Simulation summary

Task: estimate the PBE result for Na₂HgO₂ [I4/mmm] ((001)-plane biaxial strain: +2.4%).
Answer: E(ε) − E(0) 3.642 meV atom⁻¹ and mean in-plane normal stress in the tension-positive convention 1.611 GPa

Q: What does r2SCAN+rVV10 give for yellow TlI?
A: The ρ_calc is 7.143 g cm⁻³, the mean nearest-neighbour distance is 3.326 Å, the unit-cell parameter a is 4.604 Å, the cell length b is 12.88 Å, the length of lattice vector c is 5.197 Å and the shortest interatomic distance involving Tl is 3.326 Å.
Experiment gives TlI (Cmcm) a density of 7.09 g/cm³ (specific gravity) and a = 4.582, b = 12.92, c = 5.251 Å (diffraction, on the paper's own axes).

Q: What does r2SCAN+D3(BJ) give for InTe [P63/mmc]?
A: The calculated VBM–CBM gap is 0.5 eV.
Experiment gives InTe (P63/mmc) a band gap of 2.1 eV (film, 1 layer, scanning tunnelling spectroscopy).

Q: What does r2SCAN give for Cd₂AsI [P6̄m2] (external pressure of 2 GPa)?
A: The relative change in volume ΔV/V0 is -4.041 %.

Q: What does PBE give for CrN [P63/mmc] (remark: doubtful)?
A: The volume per atom is 8 Å^3/atom.
In experiments on CrN (Fm-3m), the volume is 8.92 Å³/atom (diffraction).

Task: estimate the PBEsol result for Ag₂TaNbO₆ [R3̄].
Answer: formation enthalpy -1.9 eV atom⁻¹

Q: What does PBEsol give for TiTaO4 [P-4m2]?
A: The formation enthalpy is -2.8 eV atom⁻¹.

Q: What does RPBE give for CaSO₄ [F4̄3m] (uniaxial [111] strain of +1%)?
A: The volume per atom is 27 Å^3/atom.
Measurements on unstrained CaSO4 (Cmcm) find a volume of 12.73 Å³/atom (diffraction).

Q: What does LDA give for Ni₂NCl [P4̄m2]?
A: The volume per atom is 12 Å^3/atom.

Q: What does HSE06@PBE give for Cd₂ZnTe₃ [P3m1] (P3m1 atomic arrangement with 17% mixed pairs)?
A: The calculated minimum direct band gap is 1.314 eV.

Task: estimate the vdW-DF-C09 result for NbS₂ [P3̄m1] (remark: without LO-TO splitting).
Answer: ω_max(Γ) 402 cm^-1
As measured, NbS2 (3-layer polytype, R3m) has a highest zone-centre phonon of 450 cm⁻¹ (Raman spectroscopy).

Q: What does PBE give for NbAl [P4/mmm] (remark: without LO-TO splitting)?
A: The ω_max(Γ) is 303 cm^-1.

Task: estimate the PBEsol result for Al₃P₂As [P3m1] ((0001)-plane biaxial strain: -1.6%).
Answer: out-of-plane strain normal to (0001) 0.910 %

Task: estimate the LDA result for CdGeO₂I₂ [Pmm2].
Answer: volume per atom 21 Å^3/atom

Task: estimate the PBEsol result for MnFe2Ni3 [C2/m] (-1.5% biaxial strain in the (100) plane).
Answer: magnetization M 1.5 Bohr magnetons per atom

Q: What does r2SCAN give for BaTiO₃ [I4/m] (+2% biaxial strain in (001), no Poisson relaxation)?
A: The hole conductivity effective mass (directional harmonic mean) is 2.332 m₀, the E(ε) − E(0) is 5.175 meV atom⁻¹ and the mean in-plane normal stress in the tension-positive convention is 2.962 GPa.

Q: What does PBE give for HfZr2TiO8 [C222] (remark: doubtful)?
A: The hole conductivity effective mass (directional harmonic mean) is 2.894 m₀.

Task: estimate the HSE06+D3(BJ) result for LuCuNBr [P3m1] (lattice parameters set to LuCuNI values).
Answer: calculated minimum direct band gap 3.385 eV

Q: What does PBEsol give for CsCl-type NiMn?
A: The ρ_calc is 7.994 g cm⁻³, the mean nearest-neighbour distance is 2.484 Å, the unit-cell parameter a is 2.869 Å and the mean distance d_avg of the 12 nearest atoms from the Mn site is 2.612 Å.
In experiments on NiMn (Pm-3m), a = 2.98 Å (diffraction).

Q: What does GFN1-xTB (tight binding) give for WMo₃S₆Se₂ [P6̄m2] (uniaxial [112̄0] strain of +0.75%)?
A: The volume per atom is 18 Å^3/atom.

Task: estimate the PBE result for Fe₂Co₃Au₃ [P4̄m2].
Answer: magnetization M 1.4 Bohr magnetons per atom

Task: estimate the optB88-vdW result for PbSn₄Se₅ [I4/mmm].
Answer: volume per atom 29 Å^3/atom

Q: What does PBE give for ordered Al₀.₂₅Ga₀.₇₅N [Pm]?
A: The static k value is 10.

Q: What does vdW-DF-cx give for AgCuAu₂Sn₂ [Immm] (+2% biaxial strain in (010), no Poisson relaxation) (remark: doubtful: it relaxed to a cell whose proportions differ from the given one's by over 8%)?
A: The calculated VBM–CBM gap is 0.0 eV.